Simulation summary

[DFT-PBE] TiVGeSi3 (space group C2): min. internuclear distance = 2.515 Å
[DFT-r2SCAN] SrCaVTaO6 (space group Pmmm): average DOS within approximately ±0.4 eV of the Fermi level = 0.157 states/eV per atom, degree of spin polarisation around EF = 95.64 %, maximum local spin moment = 1.750 μ_B
[DFT (LDA)] (11-20)-oriented iron palladium surface (space group R-3m), 4.0 Å thin film: electron work function = 4.66 eV
[DFT-PBEsol] MoGeSi (space group I4mm), Cu incorporated on the Ge sublattice, 20% Cu-doped: average DOS within approximately ±0.4 eV of the Fermi level = 0.431 states/eV per atom
[DFT-PBE] (10-10)-oriented wurtzite gallium mononitride surface (space group P63mc), 5.5 Å thin film (remark: doubtful: it includes the strain energy of another functional's geometry): γ_surf = 1.49 J m-2
[SCAN] NbPt2Al3 (space group Pmc21), Ga substituting for Pt (11-fold site), 1 in 8 (remark: doubtful: it includes the strain energy of another functional's geometry): energy of substitution = 0.94 eV
[revPBE] (110)-oriented CaF2-type nickel disilicide surface, 15.2 Å thin film: average DOS within approximately ±0.2 eV of the Fermi level = 0.274 states/eV per atom
[PBE+D3(BJ)] BiSbTe3, neutral vacancy on the Bi sublattice in a sheet, 20 atoms per supercell, pure elements as reference (remark: doubtful: the cell, or its vacuum, may be too small for this result): energy of formation = 2.40 eV
[PBE+D3(BJ)+U] CdZnSe2 (space group P3m1): volume per atom = 25.4 A^3/atom
[DFT-PBE] Ta3NbC3 (space group Cm): volume per atom = 12.5 A^3/atom
[DFT-PBEsol] ScTaC2 (space group R-3m), neutral vacancy on the Ta sublattice, 28 atoms per supercell, pure elements as reference: energy of formation = 9.70 eV
[DFT-r2SCAN] monoclinic hafnium(IV) oxide: a = 5.093 Å, b-axis lattice constant = 5.159 Å, lattice parameter c = 5.269 Å, cell angle beta (conventional cell) = 99.48 deg; vs expt.: a = 5.117, b = 5.175, c = 5.291 Å (on the paper's own axes)
[TPSS] Cs2CuF6 (space group Fm-3m), Rb incorporated on the Cs sublattice, 25% Rb-doped: cell spin magnetic moment = 2 μ_B, maximum local spin moment = 0.496 μ_B
[GFN1-xTB (tight binding)] 1T-niobium(IV) selenide: average DOS within approximately ±0.4 eV of the Fermi level = 1.034 states/eV per atom
[WC] (11-20)-oriented Ga5As4Sb surface (space group R3m), 4.1 Å thin film (remark: doubtful: it includes the strain energy of another functional's geometry): γ_surf = 0.51 J m-2
[DFT-PBEsol] K4Na4O2I3Cl (space group Amm2) (remark: doubtful: it relaxed to a cell whose proportions differ from the given one's by over 8%): volume per atom = 29.3 A^3/atom